First-principles data

At the DFT-r2SCAN level, the (101) surface of CsIn3O5 (Pnma) shows a H2O adsorption energy at a metal or metalloid cation site of -1.19 eV, a CO adsorption energy at a metal or metalloid cation site of -0.26 eV and an adsorption energy difference (CO minus H2O) at a metal or metalloid cation site of 0.93 eV.
At the DD-r²SCANH with spin-orbit coupling level, SrAg2SiS4 (I222, #23) shows a smallest vertical gap relative to the band gap Eg, both from DD-r2SCANH of 0.38 eV.
According to DFT-r2SCAN, scandium gallium oxide (Sc3GaO6) (P1, #1) has a mass density of 4.38 g cm⁻³, an energy relative to the most stable decomposition products of 34 meV atom⁻¹ and a crystal binding energy relative to isolated atoms of 6.58 eV/atom.
At the DFT-r2SCAN level, Sc2RuHg (Fm-3m) shows a formation energy from the elements of -0.48 eV/atom.
According to DFT-r2SCAN, B8 AlP has an A({0001})/A_total from the Wulff construction of 0.0 %.
According to DFT-r2SCAN, a (001)-oriented surface of palladium thallium antimonide (Pd5TlSb3) (Cmcm, #63) (remark: perhaps lowered by a distortion) has an E_surf of 0.69 J m⁻².
At the DFT-HSE06 level, triclinic BiTaO4 shows a computed minimum vertical gap between the valence and conduction bands of 4.12 eV. As measured, BiTaO4 (P-1) has a band gap of 3.06 eV (powder, UV-vis diffuse reflectance).
According to DFT-r2SCAN, intermetallic Fe8Ir (I4/mmm, #139) has a formation energy from the elements of -0.08 eV/atom.
According to DFT-HSE06, nickel vanadium oxide (NiV11O18) (P1, #1) has an atomic volume of 10.0 Å³ per atom.
At the r²SCAN+rVV10 level, AgAlGeSe4 (I-4, #82) shows a formation energy from the elements of -0.54 eV/atom.
According to a search for hops corrected in HSE06 (with a learned potential, which alone relaxed some or all structures), praseodymium yttrium oxide (PrYO3) (Pnma, #62) has an Em (H_i, lowest-barrier path, HSE06) of 0.494 eV.
At the r²SCAN+rVV10 level, a copper interstitial in barium thulium gallium selenide (Ba2TmGaSe5) (Cmc21, #36) (remark: 4f moments left out) shows a single-atom copper binding energy in the host of -1.19 eV, a ΔV on adding one Cu atom of 7.9 Å³ and a change in total magnetic moment of the cell on adding one Cu atom of 0.00 Bohr magnetons.
According to DFT-HSE06, ZnHfO3 (R3c) has a computed minimum vertical gap between the valence and conduction bands of 5.38 eV.
According to r²SCAN+rVV10, intermetallic Sr2NiZn (R3m, #160) has an incompressibility of 26 GPa.
At the DFT-r2SCAN level, intermetallic Mg3RhIn (Cmcm, #63) shows a magnetic moment per atom of 0.00 μB/atom.
According to DFT-r2SCAN, a (100)-oriented surface of lanthanum manganese zinc germanide (La2Mn3ZnGe4) (P42/mcm, #132) has a work function φ of 3.55 eV.